First-principles data

| Compound | Symmetry | System | Theory | Result | measured |
|---|---|---|---|---|---|
| Co2NiAl3 | P4/mmm | - | mBEEF | average volume per atom 11 A^3/atom | - |
| fergusonite LaNbO4 | C2/c | +1.2% biaxial strain in the (001) plane | r2SCAN | a-axis length 7.498 Å; b-axis length 11.71 Å; lattice constant c 5.301 Å; D_calc 5.779 g cm⁻³; mean NN distance 1.971 Å; minimum first-shell distance around Nb 1.855 Å | LaNbO4 (monoclinic fergusonite, C2/c): a = 5.558, b = 11.529, c = 5.201 Å (300 K, I2/a setting, powder XRD, on the paper's own axes); unstrained LaNbO4 (monoclinic, C2/c): density 5.906 g/cm³ (powder, X-ray density, XRD unit cell) |
| Os₂YLaGe₂Si₄ | Amm2 | - | HSE06 | wavenumber of the lowest-lying optical phonon at the Brillouin zone centre (negative if imaginary) 92.99 1/cm | - |
| YInNa₂IBr₅ | P1 | cell parameters taken from Na₂InSbIBr₅ | r2SCANh | calculated minimum direct band gap 4.073 eV | - |
| Lu₂TeSeH₂ | P6̄m2 | SL with (m, n) = (1, 1) | PBEsol | average volume per atom 16 A^3/atom | - |
| Zn₃Hg₂Cd₃S₈ | P3m1 | -3% biaxial strain parallel to (0001) | PBEsol | wavenumber of the lowest-lying optical phonon at the Brillouin zone centre (negative if imaginary) 16.49 1/cm | - |
| IrTaSi | F4̄3m | -0.75% biaxial strain parallel to (001) | DD-r2SCANH | calculated minimum direct band gap 1.965 eV | - |
| antifluorite Li₂O | - | -1.5% biaxial strain parallel to (110) | PBEsol | wavenumber of the lowest-lying optical phonon at the Brillouin zone centre (negative if imaginary) 452.0 1/cm; orientation-averaged phonon thermal conductivity at 300 K 24.69 W m-1 K-1; mean κ_lat of the monoisotopic crystal at T = 300 K 25.65 W m-1 K-1 | - |